Ce-Pd-Ga compound CePdGa₆ (P4/mmm, #123) / r²SCAN / E_form -0.55 eV/atom
Ca2Ti3O8 (C2/m) / r²SCAN / E_form -3.43 eV/atom
As₄Se₃ (R3̄m, #166) / r2SCAN+D4 / E_form -0.06 eV/atom
lanthanum cobalt oxide (La₄Co₃O₉) (Pnma, #62) / r²SCAN / E_form -2.71 eV/atom
Pd7InGe2 (I4/mmm) / r²SCAN / E_form -0.51 eV/atom
Sc3MgAl (Cmcm) / PBEsol / E_form -0.21 eV/atom
Ce-Ni-Zn compound CeNi₃Zn₂ (P6/mmm, #191) / r2SCAN+rVV10 / E_form -0.31 eV/atom
calcium niobium oxide (CaNbO₃) (Pnma, #62) / PBEsol / E_form -2.90 eV/atom
CsPbIBr₂ (Pnma, #62) / r2SCAN+rVV10 / E_form -1.38 eV/atom
LuAg₁₆Ga₇Al₈Se₃₂ (I4̄, #82) / HSEsol / E_form -0.69 eV/atom
PbGe₄Te₄Se (R3m, #160) / vdW-DF-cx / E_form -0.17 eV/atom
Ca₁₂PbTi₁₁(BO₃)₂₄ (P1̄, #2) / r²SCAN / E_form -2.99 eV/atom
Ag₃PSe₄ (Pmn2₁, #31) / r²SCAN / E_form -0.16 eV/atom
SbSe2 (R-3m) / r2SCAN+D4 / E_form -0.19 eV/atom
strontium copper indium oxide (Sr₈Cu₁₅InO₁₆) (C2/m, #12) / HSE06 / E_form -1.41 eV/atom
Bi₇CrSb₂₄S₄₈ (P1, #1) / r2SCAN+rVV10 / E_form -0.34 eV/atom
samarium tin oxide (Sm₂Sn₂O₇) (Fd3̄m, #227) / r²SCAN / E_form -2.82 eV/atom; vs experiment: formation enthalpy = -3059 kJ/mol, or -2.882 eV/atom (drop solution calorimetry with the oxides' enthalpies)
barium aluminum oxide (Ba₆Al₂O₉) (I4/m, #87) / r²SCAN / E_form -3.02 eV/atom
bismuth copper oxide (BiCu₂O₄) (I4₁/a, #88) / r²SCAN / E_form -0.94 eV/atom
HfS3 (P21/m) / HSE06+D3 / E_form -1.41 eV/atom
bismuth gallium telluride (BiGa₂Te₃) (Immm, #71) / r2SCAN+rVV10 / E_form -0.18 eV/atom
Pr₃Si₂O₇Cl₃ (P2₁, #4) / r2SCAN+rVV10 / E_form -3.31 eV/atom
Ta-Ni-Cu compound Ta₄Ni₉Cu₃ (Pmm2, #25) / r²SCAN / E_form -0.24 eV/atom
Sr₇Ag₈Cd(AsO₄)₈ (Cm, #8) / HSE06 / E_form -1.63 eV/atom
magnesium palladium sulfide (Mg₁₅PdS₁₆) (Im3̄m, #229) / r2SCANh / E_form -1.60 eV/atom
barium hafnium nitride (BaHf₄N₆) (Cmcm, #63) / HSE06 / E_form -1.59 eV/atom
palladium bromide (PdBr) (R3̄m, #166) / r2SCAN+rVV10 / E_form -0.27 eV/atom
Ca-Cu-Sn compound Ca₆Cu₂Sn₇ (C2/m, #12) / r²SCAN / E_form -0.62 eV/atom
molybdenum selenide (Mo₁₅Se₁₉) (R3̄c, #167) / r²SCAN / E_form -0.58 eV/atom
Ti₄PN₂ (Cmcm, #63) / r²SCAN / E_form -1.60 eV/atom
Sc₂AsS (R3̄m, #166) / LDA / E_form -1.80 eV/atom
calcium tin fluoride (CaSnF₆) (R3̄, #148) / r²SCAN / E_form -3.33 eV/atom